Crystal & Symmetry & Case & Theory & Remark & Result \\
\hline
Cd$_{2}$(PO$_{4}$)(OH) & #2 & gap: HSE06, wavelength: 589, thickness: 500 & r²SCAN+rVV10 with independent particles and HSE06's gap, where absorption reaches 1 per μm & by direct transitions alone, 0.71 eV above the indirect gap & threshold energy hν for an absorption coefficient of 1 per micron 4.84 eV \\
Ba$_{4}$ZnO$_{5}$ & #63 & - & a learned potential, which relaxed it where DFT didn't & - & MLIP-optimized volume 19.11 Å³ per atom; MLIP formation energy of the MLIP-relaxed structure -2.633 eV/atom; MLIP E$_{hull}$ (MLIP-relaxed structure) 60 meV per atom \\
MgZr & #164 & - & r²SCAN & - & mass density 4.13 g cm⁻³; formation energy with respect to competing phases 65 meV per atom; cohesive energy E$_{c}$ 3.66 eV/atom; electronic DOS g(E$_{F}$) 0.82 per eV per atom \\
Pb$_{2}$CdCl$_{2}$F$_{4}$ & #139 & pH: 7 & a Pourbaix diagram (r²SCAN+rVV10, with tabulated energies of ions and oxides) & - & Pourbaix decomposition energy at pH 7 and 0.6 V 0.18 eV/atom; mole fraction of constituent elements other than O and H leached or evolved as gas at 0.6 V, pH 7 100 %; volume of oxygen-bearing solid decomposition products relative to the original volume at 0.6 V and pH 7 0.0 \\